Within PBE, LaNaO6SrW [F-43m, cubic] (remark: doubtful) is found to have a direction-averaged hole mass m_h (harmonic mean) of 2.265 m_0.

Within MACE-MPA-0 (machine-learned potential), PdPt3Si4 [Pm, monoclinic] (+1% biaxial strain in the (010) plane) is found to have an E(ε) − E(0) of 2.091 meV per atom and a mean in-plane stress (negative in compression) of 2.207 GPa.

MoN2Zr [P-3m1, trigonal] was studied in PBE, where its a-axis length equals 2.970 Å, its unit cell dimension c equals 5.848 Å, its mass per unit volume equals 7.997 g/cc, its mean distance to the closest neighbouring atom equals 2.229 Å, its shortest Zr–X distance (X in the first shell) equals 2.306 Å and its first-shell Zr bond distance (max.) equals 2.306 Å.

Within rVV10, CdCu2O4Si [P-3m1, trigonal] is found to have a magnetic moment of 0.05 μ_B/atom.

Within LAK, shandite-type Ni3Sn2S2 [R-3m] (at 5 GPa) is found to have a density of electronic states g(E) within roughly 0.2 eV on either side of the Fermi level of 0.364 states/eV per atom.

Within r2SCAN, D022 TaAl3 [I4/mmm] (+2% uniaxial strain along [110], other dimensions held) is found to have a density of electronic states g(E) within roughly 0.2 eV on either side of the Fermi level of 0.137 states/eV per atom, an E(ε) − E(0) of 6.164 meV per atom and a uniaxial tensile stress (negative in compression) of 6.104 GPa.

A freestanding sheet of Se2Zr (+6% uniaxial strain in its plane, at right angles to a shortest lattice vector) was studied in HSE06@PBE, where its computed band-gap energy equals 1.28 eV.

Within GW (G₀W₀@PBE), 3R-MoS2 [R3m, rhombohedral] is found to have a computed band-gap energy of 1.11 eV.

Within SevenNet-0 (machine-learned potential), BiLaO6Pb2 [P4/mmm, tetragonal] is found to have an enthalpy of formation of -1.39 eV/atom.

HfMo2 [Fd-3m] was studied in r2SCAN, where its volume equals 17.9 Å^3/atom. Experimentally, HfMo2 (Fd-3m) has a volume of 17.93 Å³/atom (diffraction).

Within rev-vdW-DF2, B4N3Sb [P-6m2, hexagonal] is found to have a volume of 12.7 Å^3/atom.

Within r2SCAN+D3(BJ), AlAs2B4N3 [Cm, monoclinic] (at 3 GPa) is found to have a volume of 12.3 Å^3/atom.